DFT results

Task: estimate the r2SCAN+rVV10 result for NiSe [P4$_2$/m, tetragonal].
Answer: V/N 16.8 Å³/atom
When NiSe (P63/mmc) is measured, the volume is 15.51 Å³/atom (diffraction).

Q: What does r2SCAN, quasi-harmonic to first order give for CaTe$_3$O$_8$ [C2/c, monoclinic]?
A: The mean linear thermal expansion coefficient at room temperature from r2SCAN is 10.9 ppm/°C, the average linear thermal expansion coefficient from 300 to 1000 K calculated with r2SCAN is 11.6 ppm/°C, the average Grüneisen parameter at room temperature (r2SCAN) is 0.79 and the isochoric temperature derivative of pressure at room temperature from r2SCAN is 1.84 MPa/K.

Q: What does RPBE give for the (211) surface of tetragonal Fe2B [I4/mcm]?
A: The energy of hydrogen adsorption with the revised Perdew–Burke–Ernzerhof (RPBE) functional is -0.58 eV, the ΔE_CH$_3$* (RPBE) is 0.67 eV and the DFT-RPBE adsorption energy of atomic hydrogen minus that of CH$_3$ is -1.25 eV.

Q: What does HSE give for MgZn3O4 [Pmc21]?
A: The theoretical band gap is 2.98 eV.
Experimentally, MgZn3O4 (alloy, P63mc) has a band gap of 3.83 eV (film, optical absorption).

Task: estimate the r2SCAN+rVV10 result for the orthorhombic BaGeO$_3$(001) surface.
Answer: electron affinity at the semilocal level 1.48 eV and semilocal IP 5.83 eV

Task: estimate the evGW0 result for ZnSnAsP [I2$_1$2$_1$2$_1$, orthorhombic].
Answer: theoretical band gap 1.21 eV

Q: What does r²SCAN give for the LaGaBi$_2$(30-31) surface [P6/mmm, hexagonal] (remark: on (30−31), with the saddle 0.49 eV below the gas)?
A: The r2SCAN CO$_2$(g) dissociative chemisorption barrier is 0.00 eV.

Q: What does r²SCAN give for Rh$_3$Pd [P4/mmm, tetragonal]?
A: The mass per unit volume is 12.28 g/cm^3, the E$_{compound}$ − E$_{competing}$ phases is 50 meV atom⁻¹, the crystal binding energy relative to isolated atoms is 5.04 eV atom⁻¹ and the DOS at E$_F$ is 1.44 per eV per atom.

Q: What does r²SCAN give for Ca3Pb2O7 [Cmc21]?
A: The ΔE$_f$ is -2.15 eV atom⁻¹.

Q: What does r²SCAN give for the (121) surface of Cu3Mo2O9 [P-1]?
A: The energy of adsorption of H$_2$O (r²SCAN meta-GGA) is -0.86 eV, the energy of adsorption of NH$_3$ (r²SCAN meta-GGA) is -1.25 eV and the E$_{ads}$(H$_2$O) − E$_{ads}$(NH$_3$) (r2SCAN) is 0.393 eV.

Q: What does r²SCAN give for α-AgVO$_3$ (spin polarization neglected)?
A: The ΔE$_f$ is -1.85 eV atom⁻¹.

Task: estimate the r2SCAN+rVV10 result for the (110) surface of chalcopyrite CuGaSe2 [I-42d].
Answer: semilocal IP 5.08 eV and electron affinity at the semilocal level 4.48 eV
In the lab, CuGaSe2 (I-42d) shows an electron affinity of 4 eV.

Task: estimate the r²SCAN result for fluorine at an interstitial site (F$_{i}$) in Zr$_5$Al$_3$N [P6$_3$/mcm, hexagonal].
Answer: volume change on inserting one F atom 10.1 Å³ and change in total magnetic moment of the cell on adding one F atom 0.00 Bohr magnetons

Q: What does r2SCAN+rVV10 give for Ag$_2$HgGeTe$_2$S$_2$ [C2, monoclinic]?
A: The minimum swap energy ΔE$_{swap}$ over pairs of unlike atoms is 0.17 eV.

Task: estimate the r2SCAN+rVV10 result for Ca$_6$Mg$_2$Cd [P4$_2$/mnm, tetragonal].
Answer: B$_0$ 24 GPa

Q: What does r²SCAN give for the LuCuO$_3$(100) surface [Pnma, orthorhombic]?
A: The E$_{vac}$ − E$_{VBM}$ is 6.22 eV.